{"compound": "Ba1 Ni1 S2", "space_group": "I212121", "method": "HSE06", "volume [Å³/atom]": 23.9, "lab value": "Ba1 Ni1 S2 (P4/nmm): volume 21.82 Å³/atom (diffraction)"}